{"compound": "zinc-blende AlAs", "space_group": "F-43m, No. 216", "system": "+3% axial strain in the [110] direction", "method": "PBEsol on HSE06 bands + SOC", "μ_n (directional avg., T = 300 K) [cm²/Vs]": 445.9, "electron mobility along the stress direction at room temperature [cm²/Vs]": 761.4, "electron mobility μ_e at room temperature averaged over directions normal to the stress axis [cm²/Vs]": 288.1, "hole mobility at room temperature averaged over x, y and z [cm²/Vs]": 319.1, "hole mobility along the stress direction at room temperature [cm²/Vs]": 160.6, "average μ_h normal to the stress axis at room temperature [cm²/Vs]": 398.3, "experiment": "AlAs (F-43m): electron mobility = 280 cm²/(V s) (300 K, weak doping limit); unstrained AlAs (F-43m): hole mobility = 100 cm²/(V s) (approximate)"}
{"compound": "zincite (ZnO)", "system": "-1.5% (0001) biaxial strain", "method": "PBEsol on HSE06 bands + SOC", "μ_n (directional avg., T = 300 K) [cm²/Vs]": 312.2, "average in-plane electron mobility at room temperature (strain plane) [cm²/Vs]": 326.1, "out-of-plane component of the electron mobility μ_n under in-plane strain (300 K) [cm²/Vs]": 284.5, "experiment": "unstrained ZnO (adamantine, P63mc): electron mobility = 200 cm²/(V s) (300 K, Hall mobility)"}
{"compound": "NaYSe2", "space_group": "R-3m", "system": "-2.4% biaxial strain in the (0001) plane", "method": "PBEsol on HSE06 bands + SOC", "μ_n (directional avg., T = 300 K) [cm²/Vs]": 43.05, "average in-plane electron mobility at room temperature (strain plane) [cm²/Vs]": 47.58, "out-of-plane component of the electron mobility μ_n under in-plane strain (300 K) [cm²/Vs]": 33.98, "hole mobility at room temperature averaged over x, y and z [cm²/Vs]": 39.63, "mean mobility of holes parallel to the strained plane at room temperature [cm²/Vs]": 53.87, "mobility of holes along the normal to the strained plane at room temperature [cm²/Vs]": 11.16}
{"compound": "cubic Na2S", "system": "-2% (001) biaxial strain", "method": "PBEsol on HSE06 bands + SOC", "μ_n (directional avg., T = 300 K) [cm²/Vs]": 93.67, "average in-plane electron mobility at room temperature (strain plane) [cm²/Vs]": 93.23, "out-of-plane component of the electron mobility μ_n under in-plane strain (300 K) [cm²/Vs]": 94.56}
{"compound": "zinc-blende BeS", "space_group": "F-43m, No. 216", "method": "PBEsol on HSE06 bands + SOC", "μ_n (directional avg., T = 300 K) [cm²/Vs]": 571.3, "hole mobility at room temperature averaged over x, y and z [cm²/Vs]": 152.3}
{"compound": "antifluorite Rb2S", "space_group": "Fm-3m, No. 225", "system": "at 6 GPa", "method": "PBEsol on HSE06 bands + SOC", "μ_n (directional avg., T = 300 K) [cm²/Vs]": 95.14}
{"compound": "rutile SnO2", "space_group": "P42/mnm", "method": "PBEsol on HSE06 bands + SOC", "μ_n (directional avg., T = 300 K) [cm²/Vs]": 347.0, "μ_e,ab (300 K) [cm²/Vs]": 297.1, "300 K electron mobility along the crystallographic c-axis [cm²/Vs]": 446.9, "experiment": "electron mobility = 240 cm²/(V s) (single crystal, 295 K, Hall mobility, Hall effect), electron mobility = 260 cm²/(V s) (single crystal, undoped), electron mobility = 250 cm²/(V s) (bulk, approximate value)"}
{"compound": "rock-salt SrS", "space_group": "Fm-3m, No. 225", "method": "PBEsol on HSE06 bands + SOC", "μ_n (directional avg., T = 300 K) [cm²/Vs]": 55.19}
{"compound": "ordered Cd0.5Zn0.5Se", "space_group": "P-4m2, No. 115", "system": "-2% axial strain in the [001] direction", "method": "PBEsol on HSE06 bands + SOC", "μ_n (directional avg., T = 300 K) [cm²/Vs]": 746.4, "electron mobility along the stress direction at room temperature [cm²/Vs]": 724.7, "electron mobility μ_e at room temperature averaged over directions normal to the stress axis [cm²/Vs]": 757.2, "hole mobility at room temperature averaged over x, y and z [cm²/Vs]": 57.41, "hole mobility along the stress direction at room temperature [cm²/Vs]": 50.58, "average μ_h normal to the stress axis at room temperature [cm²/Vs]": 60.83}
{"compound": "rock-salt CaTe", "space_group": "Fm-3m, No. 225", "method": "PBEsol on HSE06 bands + SOC", "μ_n (directional avg., T = 300 K) [cm²/Vs]": 93.87, "average in-plane electron mobility at room temperature (strain plane) [cm²/Vs]": 93.87, "out-of-plane component of the electron mobility μ_n under in-plane strain (300 K) [cm²/Vs]": 93.87, "hole mobility at room temperature averaged over x, y and z [cm²/Vs]": 77.32, "mean mobility of holes parallel to the strained plane at room temperature [cm²/Vs]": 77.32, "mobility of holes along the normal to the strained plane at room temperature [cm²/Vs]": 77.32}
{"compound": "alpha-MgH2", "system": "at 2.5 GPa", "method": "PBEsol on HSE06 bands + SOC", "μ_n (directional avg., T = 300 K) [cm²/Vs]": 149.1, "μ_e,ab (300 K) [cm²/Vs]": 144.8, "300 K electron mobility along the crystallographic c-axis [cm²/Vs]": 157.6}
{"compound": "zinc-blende InP", "space_group": "F-43m", "system": "-1.2% uniaxial strain along [110]", "method": "PBEsol on HSE06 bands + SOC", "μ_n (directional avg., T = 300 K) [cm²/Vs]": 3682, "electron mobility along the stress direction at room temperature [cm²/Vs]": 3621, "electron mobility μ_e at room temperature averaged over directions normal to the stress axis [cm²/Vs]": 3713, "hole mobility at room temperature averaged over x, y and z [cm²/Vs]": 282.9, "hole mobility along the stress direction at room temperature [cm²/Vs]": 565.9, "average μ_h normal to the stress axis at room temperature [cm²/Vs]": 141.5, "experiment": "unstrained InP (F-43m): electron mobility = 4600 cm²/(V s) (295 K); unstrained InP (zincblende, F-43m): hole mobility = 0.015 m²/(V s), or 150 cm²/(V s) (298 K)"}
{"compound": "AlBPSb", "space_group": "P3m1, No. 156", "system": "+1.6% axial strain in the [0001] direction", "method": "PBEsol on HSE06 bands + SOC", "μ_n (directional avg., T = 300 K) [cm²/Vs]": 671.9, "electron mobility along the stress direction at room temperature [cm²/Vs]": 893.0, "electron mobility μ_e at room temperature averaged over directions normal to the stress axis [cm²/Vs]": 561.4, "hole mobility at room temperature averaged over x, y and z [cm²/Vs]": 1174, "hole mobility along the stress direction at room temperature [cm²/Vs]": 396.2, "average μ_h normal to the stress axis at room temperature [cm²/Vs]": 1563}
{"compound": "zinc-blende BP", "space_group": "F-43m", "method": "PBEsol on HSE06 bands + SOC", "μ_n (directional avg., T = 300 K) [cm²/Vs]": 1388, "electron mobility along the stress direction at room temperature [cm²/Vs]": 1388, "electron mobility μ_e at room temperature averaged over directions normal to the stress axis [cm²/Vs]": 1388, "hole mobility at room temperature averaged over x, y and z [cm²/Vs]": 1020, "hole mobility along the stress direction at room temperature [cm²/Vs]": 1020, "average μ_h normal to the stress axis at room temperature [cm²/Vs]": 1020, "experiment": "electron mobility = 120 cm²/(V s) (zincblende), hole mobility = 500 cm²/(V s) (300 K, drift mobility, purest material)"}
{"compound": "cubic CdSe", "space_group": "F-43m, No. 216", "system": "at 2 GPa", "method": "PBEsol on HSE06 bands + SOC", "μ_n (directional avg., T = 300 K) [cm²/Vs]": 770.5, "hole mobility at room temperature averaged over x, y and z [cm²/Vs]": 56.58, "experiment": "CdSe (zincblende, F-43m) at ambient pressure: hole mobility = 10 cm²/(V s) (intrinsic); CdSe (β, F-43m) at ambient pressure: electron mobility = 500 cm²/(V s) (single crystal, 300 K, largest measured, nearly pure)"}
{"compound": "c-BN", "system": "+2% (111) biaxial strain", "method": "PBEsol on HSE06 bands + SOC", "μ_n (directional avg., T = 300 K) [cm²/Vs]": 822.0, "average in-plane electron mobility at room temperature (strain plane) [cm²/Vs]": 783.9, "out-of-plane component of the electron mobility μ_n under in-plane strain (300 K) [cm²/Vs]": 898.1, "hole mobility at room temperature averaged over x, y and z [cm²/Vs]": 340.0, "mean mobility of holes parallel to the strained plane at room temperature [cm²/Vs]": 176.9, "mobility of holes along the normal to the strained plane at room temperature [cm²/Vs]": 666.1, "experiment": "BN (zincblende, F-43m): electron mobility = 200 cm²/(V s) (n-type, highest achieved, donor density 6e16 cm-3); unstrained BN (cubic, F-43m): hole mobility = 500 cm²/(V s) (300 K)"}
{"compound": "Li2ZrN2", "space_group": "P-3m1, No. 164", "method": "PBEsol on HSE06 bands + SOC", "μ_n (directional avg., T = 300 K) [cm²/Vs]": 39.45, "μ_e,ab (300 K) [cm²/Vs]": 53.66, "300 K electron mobility along the crystallographic c-axis [cm²/Vs]": 11.04, "average in-plane electron mobility at room temperature (strain plane) [cm²/Vs]": 53.66, "out-of-plane component of the electron mobility μ_n under in-plane strain (300 K) [cm²/Vs]": 11.04, "hole mobility at room temperature averaged over x, y and z [cm²/Vs]": 78.34}
{"compound": "Sc2AlN3", "space_group": "I4/mmm, No. 139", "system": "+4.5% axial strain in the [001] direction", "method": "PBEsol on HSE06 bands + SOC", "μ_n (directional avg., T = 300 K) [cm²/Vs]": 358.4, "electron mobility along the stress direction at room temperature [cm²/Vs]": 44.92, "electron mobility μ_e at room temperature averaged over directions normal to the stress axis [cm²/Vs]": 515.1, "hole mobility at room temperature averaged over x, y and z [cm²/Vs]": 215.9, "hole mobility along the stress direction at room temperature [cm²/Vs]": 96.14, "average μ_h normal to the stress axis at room temperature [cm²/Vs]": 275.8}
{"compound": "ordered Ga0.5Al0.5P", "space_group": "P-4m2, No. 115", "system": "+2% (001) biaxial strain", "method": "PBEsol on HSE06 bands + SOC", "remark": "doubtful", "μ_n (directional avg., T = 300 K) [cm²/Vs]": 442.2, "average in-plane electron mobility at room temperature (strain plane) [cm²/Vs]": 563.0, "out-of-plane component of the electron mobility μ_n under in-plane strain (300 K) [cm²/Vs]": 200.6}
{"compound": "ZrPtGe", "space_group": "F-43m", "system": "-1% biaxial strain in the (111) plane", "method": "PBEsol on HSE06 bands + SOC", "μ_n (directional avg., T = 300 K) [cm²/Vs]": 64.77, "average in-plane electron mobility at room temperature (strain plane) [cm²/Vs]": 62.11, "out-of-plane component of the electron mobility μ_n under in-plane strain (300 K) [cm²/Vs]": 70.07, "hole mobility at room temperature averaged over x, y and z [cm²/Vs]": 288.7, "mean mobility of holes parallel to the strained plane at room temperature [cm²/Vs]": 361.2, "mobility of holes along the normal to the strained plane at room temperature [cm²/Vs]": 143.6}
{"compound": "B3N2As", "space_group": "I-4m2, No. 119", "method": "PBEsol on HSE06 bands + SOC", "μ_n (directional avg., T = 300 K) [cm²/Vs]": 519.1, "μ_e,ab (300 K) [cm²/Vs]": 693.8, "300 K electron mobility along the crystallographic c-axis [cm²/Vs]": 169.8, "average in-plane electron mobility at room temperature (strain plane) [cm²/Vs]": 693.8, "out-of-plane component of the electron mobility μ_n under in-plane strain (300 K) [cm²/Vs]": 169.8, "hole mobility at room temperature averaged over x, y and z [cm²/Vs]": 83.51}
{"compound": "YScAlN3", "space_group": "P3m1, No. 156", "system": "-1% (0001) biaxial strain", "method": "PBEsol on HSE06 bands + SOC", "μ_n (directional avg., T = 300 K) [cm²/Vs]": 512.8, "average in-plane electron mobility at room temperature (strain plane) [cm²/Vs]": 515.3, "out-of-plane component of the electron mobility μ_n under in-plane strain (300 K) [cm²/Vs]": 507.7, "hole mobility at room temperature averaged over x, y and z [cm²/Vs]": 315.4, "mean mobility of holes parallel to the strained plane at room temperature [cm²/Vs]": 208.2, "mobility of holes along the normal to the strained plane at room temperature [cm²/Vs]": 529.6}
{"compound": "cubic perovskite KMgH3", "system": "-2.25% axial strain in the [111] direction", "method": "PBEsol on HSE06 bands + SOC", "μ_n (directional avg., T = 300 K) [cm²/Vs]": 975.3, "electron mobility along the stress direction at room temperature [cm²/Vs]": 1035, "electron mobility μ_e at room temperature averaged over directions normal to the stress axis [cm²/Vs]": 945.6, "hole mobility at room temperature averaged over x, y and z [cm²/Vs]": 220.2, "hole mobility along the stress direction at room temperature [cm²/Vs]": 229.0, "average μ_h normal to the stress axis at room temperature [cm²/Vs]": 215.7}
{"compound": "MgZnO2", "space_group": "P4/mmm", "system": "-1.2% biaxial strain in the (001) plane", "method": "PBEsol on HSE06 bands + SOC", "μ_n (directional avg., T = 300 K) [cm²/Vs]": 311.6, "average in-plane electron mobility at room temperature (strain plane) [cm²/Vs]": 319.8, "out-of-plane component of the electron mobility μ_n under in-plane strain (300 K) [cm²/Vs]": 295.1}